{"compound": "cadmium orthogermanate (Cd2GeO4)", "space_group": "C2/m, no. 12", "method": "PBEsol+U", "calculated energy band gap [eV]": 0.4, "experimental value": "Cd2GeO4 (amorphous): optical gap = 3.4 eV"}
{"compound": "Mg3Se4Sn", "space_group": "I-42m, no. 121", "method": "DFT (PBEsol)", "calculated energy band gap [eV]": 1.0}
{"compound": "InLiO4Zn2", "space_group": "I-42m, no. 121", "method": "rMS-RPBEl", "calculated energy band gap [eV]": 1.3}
{"compound": "Li2O", "space_group": "Pnma", "system": "-1.2% biaxial strain in the (001) plane", "method": "PBE0", "calculated energy band gap [eV]": 8.4, "experimental value": "unstrained Li2O (Fm-3m): band gap = 8.0 eV (single crystal)"}
{"compound": "BeS2Zn", "space_group": "I-42d, no. 122", "method": "mBEEF", "calculated energy band gap [eV]": 4.0}
{"compound": "Na2LaInTe4", "space_group": "P2/m", "method": "MVS", "calculated energy band gap [eV]": 0.7}
{"compound": "HgZn3S4", "space_group": "Cm", "system": "at 1.5 GPa", "method": "r2SCANh", "calculated energy band gap [eV]": 2.3}
{"compound": "Cd2SeTe2Zn", "space_group": "I-4m2, no. 119", "method": "TASK", "calculated energy band gap [eV]": 1.9}
{"compound": "Al4As3In3P4", "space_group": "R3m, no. 160", "method": "HSE06 hybrid DFT", "calculated energy band gap [eV]": 1.3}
{"compound": "ZnAl3", "space_group": "P-6m2", "method": "HSE06 hybrid DFT", "calculated energy band gap [eV]": 0.0}
{"compound": "AuGaPPd4", "space_group": "P4/mmm, no. 123", "method": "HSE06 hybrid DFT", "calculated energy band gap [eV]": 0.0}
{"compound": "Hf2TaSe3Te3", "space_group": "P3m1", "system": "-1.5% biaxial strain in the (0001) plane", "method": "rVV10", "calculated energy band gap [eV]": 0.0}
{"compound": "Ga2S3", "space_group": "Imm2", "method": "AM05", "calculated energy band gap [eV]": 1.4, "experimental value": "Ga2S3 (Cc): band gap = 3.2 eV"}
{"compound": "Al2BiSb", "space_group": "I-42d, no. 122", "system": "with the lattice vectors of Ga2SbBi", "method": "TASK", "calculated energy band gap [eV]": 1.9}
{"compound": "KLa2NbO6", "space_group": "C2/m", "system": "-1.5% biaxial strain in the (010) plane", "method": "HSE06 hybrid DFT", "calculated energy band gap [eV]": 5.3}
{"compound": "Ag3KRb2Sb2", "space_group": "R-3m, no. 166", "method": "HSE06 hybrid DFT", "calculated energy band gap [eV]": 1.8}
{"compound": "C2F4", "space_group": "P21/c", "system": "at 3 GPa", "method": "DSH", "calculated energy band gap [eV]": 9.9}
{"compound": "CuKMgS2", "space_group": "P2/c, no. 13", "system": "applied [001]–[010] shear of +4.5%", "method": "DFT (PBEsol)", "calculated energy band gap [eV]": 2.3}
{"compound": "GeSi7", "space_group": "Cm", "system": "-1.6% biaxial strain in the (001) plane", "method": "GFN1-xTB (tight binding)", "calculated energy band gap [eV]": 0.3}
{"compound": "Cd2InNaS4", "space_group": "I-42m, no. 121", "method": "HSE06 hybrid DFT", "calculated energy band gap [eV]": 2.5}
{"compound": "RbKSe", "space_group": "F-43m", "method": "HSE06 hybrid DFT", "calculated energy band gap [eV]": 2.8}
{"compound": "At2Br", "space_group": "C2, no. 5", "method": "HISS", "calculated energy band gap [eV]": 1.7}
{"compound": "GaMoW", "space_group": "I4mm, no. 107", "system": "with the lattice vectors of TaMoGa", "method": "HSE12s+SOC", "calculated energy band gap [eV]": 0.0}
{"compound": "Al2InP2Sb", "space_group": "I-4m2, no. 119", "system": "at 8 GPa", "method": "HSE06 hybrid DFT", "calculated energy band gap [eV]": 1.5}
{"compound": "AlCo2Si", "space_group": "Fm-3m, no. 225", "method": "DFT (PBEsol)", "calculated energy band gap [eV]": 0.0}
{"compound": "AuCs3K2Sb2", "space_group": "R-3m, no. 166", "system": "+1.2% equibiaxial strain in (0001)", "method": "RS-DDH", "calculated energy band gap [eV]": 1.8}
{"compound": "zinc-blende mercury(II) telluride", "method": "MN15", "calculated energy band gap [eV]": 0.9, "experimental value": "band gap = 0 eV (a semimetal, at an unstated temperature)"}
{"compound": "IrRhW2", "space_group": "Pmm2, no. 25", "method": "DFT-LDA", "calculated energy band gap [eV]": 0.0}
{"compound": "GeSSeSn", "space_group": "R3m, no. 160", "method": "HSE06 hybrid DFT", "calculated energy band gap [eV]": 0.5}
{"compound": "CaCdSe5Zn3", "space_group": "Imm2, no. 44", "method": "HSE06 hybrid DFT", "calculated energy band gap [eV]": 2.1}
{"compound": "Ca3Ge4Sr", "space_group": "Cm, no. 8", "system": "+1% uniaxial strain parallel to [100]", "method": "HSE06 hybrid DFT", "calculated energy band gap [eV]": 0.0}
{"compound": "CSi5", "space_group": "P3m1, no. 156", "method": "BLYP", "calculated energy band gap [eV]": 0.0}